Computed values

At the r2SCAN level, MgGaAlO$_4$ [Imma] (constrained to the MgInAlO$_4$ lattice) shows a minimum optical phonon frequency ω$_{min}$ at the Γ point (imaginary modes negative) of 141.8 cm-1.
According to LDA, CsIrS2 [R-3m] has a ⟨v$_F$⟩ of 2.812 10⁵ m/s.
At the PBEsol level, ZrAgGa [I4mm] shows a Debye temperature Θ$_D$ from the average sound velocity of 313.2 K.
According to LDA, GdIr3Pt2 [P6/mmm] has a net magnetization of 1.14 Bohr magnetons per atom.
According to r2SCAN+SOC, Y2PdCuAl4 [Amm2] has a calculated band gap of 0.00 eV.
At the AK13 level, SnCd$_2$Hg$_2$Se$_5$ [I$\bar{4}$m2] shows a m$_e$* of 0.24 m₀.
According to HISS, In$_4$AlAs$_4$Sb [R3m] has a m$_e$* of 0.06 m₀.
According to PBEsol, HfCo$_2$B$_2$ [I4/mmm] (remark: without LO-TO splitting) has a highest optical phonon frequency at Γ of 587 cm-1.
In experiments on unstrained CdS (P63mc), the band gap is 2.58 eV (at 1.3 K). According to DD-RSH-CAM, rock-salt CdS [Fm-3m] (+4.5% uniaxial strain along [001], other dimensions held) has a calculated minimum direct band gap of 2.412 eV.
According to optPBE-vdW, Hg$_3$ZnSeS$_2$Te [Cm] has a formation energy per atom of -0.25 eV atom⁻¹.
At the SevenNet-l3i5 (machine-learned potential) level, La2Ag2O5 [C2/m] (-4.5% biaxial strain in the (100) plane) shows a total energy per atom referenced to zero strain of 37.92 meV/atom and an average in-plane stress (tensile positive) of -9.171 GPa.
At the HSE06 level, RbGaC2O6 [R-3] shows a m$_e$* of 0.99 m₀.